Compound, Space group, System, Functional, Remark, Result, observed
lithium scandium telluride (LiScTe₂), "R-3m, rhombohedral", -, r2SCAN, -, ΔEf -1.39 eV/atom, -
ordered Cs₀.₅Rb₀.₅BrF, "I4mm, tetragonal", pressure: 1 GPa, PBEsol, -, ε(0) 8.5, -
lanthanum ruthenium cobalt boride (LaRuCoB₂), "I-4m2, tetragonal", -, PBEsol, without LO-TO splitting, highest Γ-point phonon frequency 654 cm-1, -
BaAu2O4, I41/a, +1.2% uniaxial strain along [001], BEEF-vdW, -, volume 16.1 Å^3/atom, unstrained BaAu2O4 (I41/a): volume = 15.14 Å³/atom (diffraction)
Al₂InP₂Sb, "Imm2, orthorhombic", -, PET-OMat-S+D3(BJ) (machine-learned potential), -, Debye temperature derived from elastic moduli 316.6 K, -
Sr₂IrCd intermetallic, "Cm, monoclinic", (001)-plane biaxial strain: +1.5%, r2SCAN, without LO-TO splitting, highest Γ-point phonon frequency 165 cm-1, -
InZn2, C2/m, -, vdW-DF-cx, -, electronic DOS in a window of about ±0.2 eV centered on the Fermi energy 0.288 states/eV per atom, -
Mg₂SO, "Cmmm, orthorhombic", +1.8% shear deformation between [010] and [100], r2SCAN+D3(BJ)-ATM, -, ε(0) 6.4, -